According to DD-RSH-CAM with spin-orbit coupling, SrWN3 (space group P21/c, monoclinic) has a computed VBM–CBM gap of 2.56 eV.
According to r²SCAN+U, Ni5(SeO3)4Br2 (space group P-1, triclinic) has a computed VBM–CBM gap of 3.27 eV.
According to DD-r²SCANH with spin-orbit coupling, PbBi2Nb2O9 (space group Cmc21) has a computed VBM–CBM gap of 3.74 eV. Experiment gives it an optical gap of 2.88 eV.
At the HSE level, KBe2(BO3)F2 (space group R32, rhombohedral) shows a computed VBM–CBM gap of 8.39 eV. As measured, it has an optical gap of 9.7 eV (7 K, lowest).
At the HSE level, BaMg5Sb4 (space group P-3m1) shows a computed VBM–CBM gap of 0.82 eV.
At the DD-r²SCANH with spin-orbit coupling level, Zn2GeSe4 (space group I-42m, tetragonal) shows a computed VBM–CBM gap of 2.72 eV.
According to HSE06 with spin-orbit coupling, CaGeO3 wollastonite (space group P-1, triclinic) has a computed VBM–CBM gap of 5.42 eV.
According to HSE, Er4O4S3 (space group Amm2) (remark: 4f levels left out) has a computed VBM–CBM gap of 3.01 eV.
At the r²SCAN+rVV10 level, PbHo3Te2 (space group Immm, orthorhombic) (remark: 4f levels left out) shows a computed VBM–CBM gap of 0.00 eV.
At the HSE level, CdMnAl4S8 (space group P-4, tetragonal) shows a computed VBM–CBM gap of 4.01 eV.
According to r²SCAN, Sr2TmTaO6 (space group P21/c, monoclinic) (remark: 4f levels left out) has a computed VBM–CBM gap of 4.45 eV.
According to DD-r²SCANH with spin-orbit coupling, zinc-blende AlAs (space group F-43m, cubic) has a computed VBM–CBM gap of 2.25 eV. When it is measured, the band gap is 2.16 eV.